Simulation summary

Calculations on a neutral Tl vacancy in TlIn3F10 (Pmma) (Tl-rich) with r²SCAN yield an unrelaxed defect formation energy of 4.76 eV and a net magnetic moment change Δμ of 1 Bohr magnetons. Calculations on v_Se in SiSe2 (silicon diselenide) (#122) with r2SCAN+rVV10 with HSE06 band edges yield a full width at half maximum of the emission band at room temperature for hole capture at charge -1 of 0.42 eV. Calculations on Co_Nb in AgNb3O8 (silver niobium oxide) (#72) (8j, frac. coords. 0.24 0.23 0) with DD-RSH-CAM (remark: further charges may be stable) yield a charge-state transition level (0/1-) referenced to the VBM of 0.21 eV, a charge-state transition level (0/1-) under the CBM of 3.56 eV, a charge-state transition level (1-/2-) referenced to the VBM of 0.86 eV, a charge-state transition level (1-/2-) under the CBM of 2.91 eV, a charge-state transition level (2-/3-) referenced to the VBM of 2.25 eV and a charge-state transition level (2-/3-) under the CBM of 1.51 eV. Calculations on electron self-trapping in Zn2WO4 (zinc tungsten oxide) (#15) with r²SCAN yield a self-trapping energy EST of 0.22 eV, a level position below the CBM of 0.66 eV, a lattice distortion energy of 0.44 eV and a hopping barrier of 0.07 eV. Calculations on In2Se5 (indium selenide) (#12) with r2SCAN+rVV10 yield an electron affinity (EA) of a single layer of 4.25 eV, a monolayer thickness between outermost atomic centers of 3.59 angstrom, a layer strain upon isolation from the bulk of 0.0 %, a bulk layer spacing d of 6.26 angstrom and a closest interlayer contact distance of 3.74 angstrom. With HSE06, we obtain for the (v_W–v_Se) defect complex in 2H-tungsten diselenide (remark: a lower state of v_Se–v_W(-1) may be missing; the host may rearrange around v_Se–v_W(-2)) a charge-state transition level (1-/2-) referenced to the VBM of 1.30 eV and a charge-state transition level (1-/2-) under the CBM of 0.15 eV. With r2SCAN+rVV10, we obtain for HgAuSe (mercury gold selenide) (#12) a nearest-neighbour Au–Se distance of 2.44 angstrom and a nearest-neighbour Hg–Se distance of 2.57 angstrom. Calculations on Nb_i in tetragonal yttrium niobate (#88) with DD-RSH-CAM yield a charge-state transition level (1+/0) referenced to the VBM of 5.06 eV, a charge-state transition level (1+/0) under the CBM of 1.57 eV, a charge-state transition level (0/1-) referenced to the VBM of 5.30 eV and a charge-state transition level (0/1-) under the CBM of 1.33 eV. Calculations on the (001) surface of ErZrSb (I4/mmm) (ending in Er over Sb) with r²SCAN yield a mean in-plane tensile surface stress of -0.8 N/m. Calculations on vanadium replacing Zn in Zn2BeO3 (zinc beryllium oxide) (#44) (under the most favorable growth conditions for the defect) with r2SCAN with HSE06 band edges (remark: further charges may be stable) yield a defect formation energy of the +3 charge state for EF at the valence band edge of -4.52 eV, a defect formation energy of the +2 charge state for EF at the valence band edge of -3.44 eV and a defect formation energy of the +1 charge state for EF at the valence band edge of -1.71 eV. Calculations on the (100) surface of CuBS2 (P21) (ending in S over Cu) with r²SCAN yield a mean in-plane tensile surface stress of 0.2 N/m. With r2SCAN with HSE06 band edges, we obtain for Cl_S in zinc-blende cadmium sulfide (#216) (under the most favorable growth conditions for the defect) (remark: further charges may be stable) a defect formation energy E^f for a mid-gap Fermi level of -0.32 eV. With DD-RSH-CAM, we obtain for v_Se in ThOSe (thorium oxyselenide) (#129) (remark: further charges may be stable) a charge-state transition level (2+/1+) referenced to the VBM of 1.71 eV and a charge-state transition level (2+/1+) under the CBM of 0.06 eV. Calculations on the (100) face of BaNiGe (barium nickel germanide) (#62) (BaGe-terminated, with Ni beneath) with r²SCAN yield a vacuum work function of 2.70 eV. With r2SCAN+rVV10, we obtain for a configurationally random alloy of Cu0.625Ag0.375AlTe2 (#122) a volume of 28.2 Å3/atom. With r²SCAN, we obtain for the (001) surface of Ca2FeRhO6 (P-1) (ending in half a plane of Fe over O) a surface formation energy of 1.27 J/m². Calculations on the (001) surface of Cd4Te3S (Pmm2) (ending in half a plane of Cd over TeS and, on the other side, ending in half a plane of Cd over 2 Te) with r2SCAN+rVV10 yield an average surface energy of 0.49 J/m² and a mean tensile surface stress τ (in-plane average) of 0.1 N/m. Calculations on Se on In's site in SrIn2Se4 (Fddd) (site 32h at 0.09 0.0 0.95) with r2SCAN+rVV10 with HSE06 band edges (remark: further charges may be stable) yield a charge-state transition level (1-/3-) referenced to the VBM of 2.19 eV and a charge-state transition level (1-/3-) under the CBM of 0.36 eV. Calculations on v_O in YBi(PO4)2 (#119) (8i site at (0.32, 0, 0.1)) with r2SCAN with HSE06 band edges (remark: further charges may be stable) yield a charge-state transition level (2+/0) referenced to the VBM of 2.71 eV, a charge-state transition level (2+/0) under the CBM of 3.53 eV, a charge-state transition level (0/1-) referenced to the VBM of 5.00 eV, a charge-state transition level (0/1-) under the CBM of 1.24 eV, a charge-state transition level (1-/2-) referenced to the VBM of 5.39 eV and a charge-state transition level (1-/2-) under the CBM of 0.86 eV. With r2SCAN with HSE06 band edges, we obtain for B on C's site in 3C-SiC (F-43m) (in the growth that favours it most) (remark: further charges may be stable) a defect formation energy of the 0 charge state for EF at the valence band edge of 2.20 eV and a defect formation energy of the -1 charge state for EF at the valence band edge of 2.99 eV. Calculations on the (100) surface of C8H24Cl4N2Pb (Cmc21) (ending in H over 2 H, C and C) with r2SCAN+rVV10 yield a perpendicular relaxation of the outermost hydrogen atoms away from the slab's central plane of -0.47 angstrom. With r2SCAN with HSE06 band edges, we obtain for Al_Si in stillwellite-type LaSiBO5 (#144) (remark: further charges may be stable) an emission linewidth at room temperature for electron capture by the 0 charge state of 0.74 eV. With r2SCAN with HSE06 band edges, we obtain for interstitial H in sulvanite Cu3NbS4 (P-43m) a zero-phonon line for hole capture in charge state 0 of 1.55 eV, a relaxation energy for hole capture in charge state 0 of 0.90 eV, a luminescence band maximum for radiative capture of a hole by the defect with charge 0 of 0.66 eV and a full width at half maximum of the emission band at room temperature for hole capture at charge 0 of 0.53 eV. With r2SCAN+rVV10, we obtain for 4Hc-tantalum diselenide a volume of 22.3 Å3/atom. In experiments on it, the volume is 21.75 Å³/atom (diffraction).